When the (110) facet of indium monoantimonide-I (film thickness 9.4 Å) is calculated with PBE+D3(BJ), the EA is 3.9 eV. Experiment gives it an electron affinity of 4.59 eV (single crystal, (110) face, photoelectric threshold minus gap).
We ran r²SCAN+D3(BJ) on the (11-20) facet of trigonal GaAlN<sub>2</sub> (P3m1) (film thickness 7.9 Å) and found that its EA is 3.4 eV.
When the (001) surface of rock-salt PbTe (Fm-3m) (9.7 Å film) is calculated with LAK, the EA is 3.5 eV. When PbTe (Fm-3m) is measured, the electron affinity is 4.6 eV (photoemission).
When the (10-10) surface of 4H-ZnSe (P63mc) (3.5 Å film) is calculated with DFT (r2SCAN), the EA is 3.4 eV. Experimentally, ZnSe (F-43m) has an electron affinity of 4.09 eV (approximate value).
When the (11-20) facet of rhombohedral NaNCO (R3m) (film thickness 5.2 Å) is calculated with r²SCAN+rVV10, the EA is 1.2 eV.
When the (11-20) facet of trigonal SnSi<sub>3</sub>C<sub>4</sub> (P3m1) (film thickness 8.1 Å) is calculated with DFT-PBE, the EA is 4.7 eV.
We ran vdW-DF-cx on a two-dimensional (2D) nanosheet of monoclinic Hf<sub>4</sub>S<sub>5</sub>Se<sub>3</sub> (Cm) (number of layers: 1) and found that its EA is 5.2 eV.
When a two-dimensional (2D) nanosheet of monoclinic indium(II) selenide (2 ML) is calculated with HSE06@PBE, the EA is 3.7 eV. In the lab, InSe (layered, R3m) shows an electron affinity of 4.45 eV (few layers).